Task: estimate the DFT (PBEsol) result for beta-MoSi2 [P6422] (remark: without LO-TO splitting).
Answer: highest phonon wavenumber at q = 0 (without LO–TO splitting) 417 1/cm
Experiment gives MoSi2 (I4/mmm) a highest zone-centre phonon of 440 cm⁻¹ (Raman scattering).

Q: What does DFT (PBEsol) give for FeAs2 [Pnnm] (+1.5% uniaxial strain along [100]) (remark: without LO-TO splitting)?
A: The highest phonon wavenumber at q = 0 (without LO–TO splitting) is 334 1/cm.

Task: estimate the PET-OMAD-S (machine-learned potential) result for AlB2-type HfB2 [P6/mmm] (remark: without LO-TO splitting).
Answer: highest phonon wavenumber at q = 0 (without LO–TO splitting) 762 1/cm

Task: estimate the DFT (PBEsol) result for HfNiGe [F-43m] (remark: without LO-TO splitting).
Answer: highest phonon wavenumber at q = 0 (without LO–TO splitting) 250 1/cm

Task: estimate the DFT (PBEsol) result for Heusler ScPd₂Sn (remark: without LO-TO splitting).
Answer: highest phonon wavenumber at q = 0 (without LO–TO splitting) 212 1/cm

Q: What does DFT (PBEsol) give for B1 ZrN (-2.25% biaxial strain in the (001) plane, other dimensions held) (remark: without LO-TO splitting)?
A: The highest phonon wavenumber at q = 0 (without LO–TO splitting) is 567 1/cm.

Task: estimate the DFT-LDA result for the Nb-Co-Al compound NbCo₂Al [P4/mmm] (remark: without LO-TO splitting).
Answer: highest phonon wavenumber at q = 0 (without LO–TO splitting) 358 1/cm

Q: What does DFT (PBEsol) give for the nickel selenide NiSe₂ [Pa-3] (remark: without LO-TO splitting)?
A: The highest phonon wavenumber at q = 0 (without LO–TO splitting) is 222 1/cm.